First-principles data

B-O5Ta2 (001) surface [C2/c], 5.4 Å thick film by SG4 → calculated smallest direct gap 2.736 eV; vs expt.: bulk O5Ta2 (Amm2): band gap = 4.0 eV (powder, diffuse reflectance)
Cl2PRh [P3m1] by rVV10 → calculated smallest direct gap 1.878 eV
F2HfO6P2 [P-3m1] by HISS+SOC → calculated smallest direct gap 7.822 eV
BeMgSe2 (110) surface [I-42d], 6.0 Å thick film by MS1 → calculated smallest direct gap 2.954 eV
Cu2HfSe2Te [C2/m], (110) surface, 11.5 Å film by optB88-vdW → calculated smallest direct gap 1.071 eV
GaInSeTe [P3m1], isolated sheet, 1-layer-thick film by r2SCAN+D3(BJ)-ATM → calculated smallest direct gap 0.832 eV
Cs4KH5 [R-3m], (11-20) surface, 4.3 Å film by N12-SX → calculated smallest direct gap 2.856 eV
Cl2HgO2Pb2 (010) surface [C2/m], 9.7 Å thick film by DFT (PBEsol) → calculated smallest direct gap 2.461 eV
Se3Sn2Sr [Pmc21] by r2SCAN+SOC → calculated smallest direct gap 0.524 eV
monoclinic GeO2 [P21/c], (001) surface, 7.0 Å film by HISS → calculated smallest direct gap 5.159 eV; vs expt.: bulk GeO2 (rutile, P42/mnm): band gap = 4.68 eV
Cl2I4Rb2Zr [C2/m] by MS0 → calculated smallest direct gap 2.411 eV
HgS2Zn, film, in (100) orientation,, thickness ≈ 10 Å, indices referred to the ordered cell, Se substituted for the outermost S by hybrid DFT (HSE06) → calculated smallest direct gap 2.244 eV
MoN3Y (100) surface [Ama2], 3.7 Å thick film by DFT (PBEsol) → calculated smallest direct gap 1.296 eV
Cd4AsSe2I [I-42m] by HISS → calculated smallest direct gap 1.542 eV
Sb6SeTe8 [C2/m] by HSE06+D3 → calculated smallest direct gap 0.364 eV
InPRb (010) surface [C2/m], 4.2 Å thick film by hybrid DFT (HSE06) → calculated smallest direct gap 0.862 eV
InNaO6Si2 clinopyroxene (001) surface, 7.7 Å thick film by hybrid DFT (HSE06) → calculated smallest direct gap 2.798 eV
AgSe2Y (11-20) surface [P-3m1], 4.0 Å thick film by hybrid DFT (HSE06) → calculated smallest direct gap 2.380 eV
Ba2CuLiP2 (11-20) surface [P-6m2], 10.7 Å thick film by HISS → calculated smallest direct gap 1.583 eV
Sn2Sr5 (001) surface [C2/c], 4.2 Å thick film by hybrid DFT (HSE06) → calculated smallest direct gap 0.510 eV
PbO [Pnma], sheet, 2 layers by rev-vdW-DF2 → calculated smallest direct gap 2.064 eV; vs expt.: bulk PbO (P4/nmm): smallest direct gap = 2.84 eV (300 K, optical absorption)
I2Mg2Se [R-3m], isolated sheet, 3 layers thick by rev-vdW-DF2 → calculated smallest direct gap 2.865 eV
BrGaS [Pmn21], isolated sheet, 3 layers thick by HISS+SOC → calculated smallest direct gap 3.950 eV
BeHg3Te4 [I-42m], (100) surface, 15.7 Å film by LAK (remark: doubtful: the cells may differ in a second way, such as a distortion that only some of them made, so their differences needn't come from the stated change) → calculated smallest direct gap 1.070 eV